We ran r2SCAN on Cd(In) in MgInAlTe4 [I-4, No. 82] (substitution level 1/5) and found that its calculated widest gap near the Fermi level is 1.813 eV and its calculated gap between filled and empty levels is 0.000 eV. When S(O) (4-fold site) in potassium silver carbonate [Ibca, No. 73] (substitution level 1/12) is calculated with r2SCAN, the calculated widest gap near the Fermi level is 2.635 eV and the calculated gap between filled and empty levels is 2.635 eV. When CuPtF6 [P-1, No. 2] is calculated with HSE06 (remark: doubtful), the calculated widest gap near the Fermi level is 3.493 eV. When Cs(Rb) in Rb2AsH [Cmcm, No. 63] (substitution level 1/16) is calculated with r2SCAN+D3(BJ), the calculated widest gap near the Fermi level is 1.221 eV and the calculated gap between filled and empty levels is 1.221 eV. When Sb(Si) in wurtzite-stannite copper zinc silicon sulfide (substitution level 1/4) is calculated with r2SCAN+D3(BJ)-ATM, the calculated widest gap near the Fermi level is 1.118 eV and the calculated gap between filled and empty levels is 0.268 eV. Measurements on undoped Cu2ZnSiS4 (orthorhombic wurtz-stannite, Pmn21) find an optical gap of 3.25 eV (optical band edge). When a neutral In vacancy in ScInAl2N4 [Pmm2] (32-atom cell) is calculated with PBE0-1/3 (remark: doubtful: the run may have ended in a false, metastable or unconverged electronic or spin state), the calculated widest gap near the Fermi level is 1.868 eV and the calculated gap between filled and empty levels is 0.000 eV. When Ge(Sb) in La2CuSbS5 [Ima2, No. 46] (substitution level 1/4) is calculated with r2SCAN+SOC, the calculated widest gap near the Fermi level is 1.794 eV and the calculated gap between filled and empty levels is 0.000 eV. In the lab, undoped La2CuSbS5 (Ima2) shows a band gap of 2.06 eV. We ran HSE06 on Bi(Sn) in AgCuZnSnSe4 [I-4, No. 82] (substitution level 1/4) and found that its calculated widest gap near the Fermi level is 0.330 eV and its calculated gap between filled and empty levels is 0.000 eV. Experimentally, AgCuZnSnSe4 (alloy, I-4) has a band gap of 1.12 eV (film).